Calculated properties

When tetragonal SrNbO3 is calculated with PBEsol, the V/N is 12.9 Å^3/atom. As measured, SrNbO3 (Pnma) has a volume of 13.07 Å³/atom (diffraction).
We ran PBEsol on substitutional Pb on the Cu site in Ba2Cu2SSe2 (C2/m) (1/8 substitution) (remark: doubtful) and found that its ΔE_sub is 1.21 eV.
We ran LDA on the (10-10) Sc2C surface (P-3m1) (11.4 Å thick film) and found that its calculated band gap is 0.00 eV.
We ran r²SCAN+rVV10 on MgAg2GeS4 (I-4) and found that its calculated band gap is 1.72 eV.